crystal  space group  expt.  method  remark  maximum zone-center phonon frequency (no LO-TO splitting) [1/cm]
CoMgO4Pd  Imma, no. 74  -  r²SCAN+U  without LO-TO splitting  627
BaSrMgSbP  Cmc21  -  r²SCAN+rVV10  without LO-TO splitting  281
CaN2F2  C2/m  -  r²SCAN+rVV10  has imaginary modes; without LO-TO splitting  2406
AcUN3  Pm-3m  -  r²SCAN  has imaginary modes; without LO-TO splitting  537
Mn3Cr4CmO12  Im-3, no. 204  -  r²SCAN+U  without LO-TO splitting  656
LaAgMo2O8  I-4  -  r²SCAN  without LO-TO splitting  893
Zr6Co7Al16  Fm-3m  -  r²SCAN  without LO-TO splitting  400
FeMgO6Te  P312, no. 149  -  r²SCAN+U  without LO-TO splitting  730
InMnSe3Y  P21/m, no. 11  -  r²SCAN+rVV10  without LO-TO splitting  249
Ba4Nb2O12W  R3m, no. 160  -  r²SCAN  without LO-TO splitting  872
hP12-WB2  P63/mmc  -  r²SCAN  without LO-TO splitting  914
F3HgK  Pm-3m, no. 221  -  r²SCAN  has imaginary modes; without LO-TO splitting  403
Ba2O6RuSr  I4/m, no. 87  -  r²SCAN  without LO-TO splitting  737
Na10SrSn12  I-43m  -  r²SCAN  without LO-TO splitting  168
Ba3In2O5Te  P4/mmm, no. 123  -  r²SCAN  has imaginary modes; without LO-TO splitting  699
corundum-type Mg4O9Ta2  P-3c1, no. 165  highest zone-centre phonon 823 cm⁻¹ (powder, 84 K, Raman scattering)  r²SCAN  without LO-TO splitting  818
Ba4MnO8Ta  Cmmm, no. 65  -  r²SCAN+U  without LO-TO splitting  765
B2BaO6V  R-3, no. 148  -  r²SCAN+U  without LO-TO splitting  1220
B4O8Th  C2/c, no. 15  -  r²SCAN  without LO-TO splitting  1192
GaO4V  Pnc2, no. 30  -  r²SCAN  without LO-TO splitting  887
orthorhombic CaHfO3  -  -  r²SCAN  without LO-TO splitting  794
BaAg2SiTe3S  Cm  -  r²SCAN+rVV10  without LO-TO splitting  503
AlO6RuSr  P312, no. 149  -  r²SCAN  without LO-TO splitting  746
Ag2BiCuF8  P-1, no. 2  -  r²SCAN  has imaginary modes; without LO-TO splitting  486